rock salt PbTe by PBE0 => calculated bandgap energy 1.6 eV; vs experiment: band gap 0.19 eV (rock salt, 4 K, earlier experiment)
AuScCl4 in C2/m by GW (G₀W₀@PBE) => calculated min. direct gap 3.175 eV
HgNbSeS2, sheet by LAK => ionization potential (IP) 6.3 eV
cubic Laves phase Au2Pb, +0.8% equibiaxial strain in (001) by DFT-PBEsol => lowest q = 0 optical phonon frequency ν_opt (minus sign if imaginary) -26.95 cm⁻¹
Pt2Fe3 in I4/mmm by DFT-r2SCAN (remark: doubtful: it includes the strain energy of another functional's geometry) => formation enthalpy -0.2 eV per atom
YSc2N3 in C2/m by MACE-MPA-0+D3(BJ) (machine-learned potential) => Hill shear modulus 149.1 GPa, Young's modulus E in the Hill approximation 352.2 GPa
Co3Ni4Sn4 in P3m1 by MACE-MPA-0 (machine-learned potential) (remark: without LO-TO splitting) => highest Γ-point phonon frequency 260 cm⁻¹
CsPt2Se3 in R-3m by LAK => calculated bandgap energy 1.3 eV
Hf2ZrWC4 in C2/m by PET-OMat-S (machine-learned potential) => Hill shear modulus 180.9 GPa, Young's modulus E in the Hill approximation 438.5 GPa, Poisson's ratio from the Hill-averaged bulk and shear moduli 0.212, longitudinal sound velocity vl (polycrystalline) 6.484 km s⁻¹, vt (polycrystal) 3.920 km s⁻¹, Debye temperature (elastic) 563.7 K
VMoS4, sheet, lattice parameters set to WMoS4 values by DFT-PBEsol => density of states within about 0.2 eV of the Fermi energy 0.408 states/eV per atom, spin polarization near the Fermi level 14.96 %, largest local magnetic moment (spin contribution) 0.542 μ_B
gamma-Li3AsO4 in Pnma, +0.75% biaxial strain in the (001) plane by PBE0@PBE => calculated min. direct gap 6.794 eV
Mo2Ni in Fm-3m by WC (remark: doubtful) => mean magnitude of the group velocity on the Fermi surface 3.528 10⁵ m/s